Computed values

| Formula | Space group | Case | measured | Method | Remark | Result |
|---|---|---|---|---|---|---|
| Ca2Ni6GaC | R-3m | - | - | r2SCAN meta-GGA | - | energy of formation -0.25 eV/atom |
| MgYPd4SnPb | C2/m | at 10 GPa | - | r2SCAN meta-GGA | - | volume 17.2 Å³/atom |
| Ni2Pd4Cu3In3 | P3m1 | under 6 GPa | - | r2SCAN meta-GGA | - | volume 14.2 Å³/atom |
| In4GaN5 | I-4m2 | - | Ga0.2In0.8N (alloy, P63mc): band gap 0.98 eV (film, 10 K, photoluminescence) | HSE12 | - | computed band gap 1.11 eV |
| K2CeCu2S4 | C2/m | - | - | PET-OMat-S (machine-learned potential) | - | energy of formation -1.20 eV/atom |
| Ta6FeSb2 | P-62m | - | - | TM | - | volume 17.7 Å³/atom |
| TiMn2Mg | P4/mmm | - | - | GGA-PBEsol | doubtful; without LO-TO splitting | top optical phonon 363 cm-1 |
| Hf3S4Te2 | P3m1 | - | - | HSE06+D3(BJ) | - | density of states within about 0.2 eV of the Fermi level 0.109 states/eV per atom |
| CsKH2Br4 | I422 | - | - | GGA-PBEsol | - | computed smallest direct gap 4.374 eV |
| Zr4WGe3 | I4/mcm | - | - | r2SCAN meta-GGA | - | volume 18.4 Å³/atom |
| VPd3 | Pm-3m | +3% uniaxial strain along [001] | - | BEEF-vdW | - | net moment 0.35 μB/atom |
| Ca4Ni4Al | C2/m | - | - | DFT-LDA | - | computed band gap 0.00 eV |
| MoNi5 | Cmmm | - | - | SevenNet-0 (machine-learned potential) | - | lowest optical phonon at the zone centre (negative if imaginary) 164.7 cm⁻¹ |
| MgZr2Mo | P4/mmm | - | - | r2SCAN meta-GGA | - | energy of formation -0.02 eV/atom |
| Co10NiPtAl4 | Imm2 | - | - | GGA-PBEsol | - | density of states within about 0.4 eV of the Fermi level 1.215 states/eV per atom; spin polarisation near the Fermi level -62.65 %; largest spin moment on one atom 1.329 μB |
| Au3Cu2 | P-3m1 | ε_[11-20] = +3.6%, uniaxial | - | PBEsol+D3(BJ) | - | volume 15.4 Å³/atom |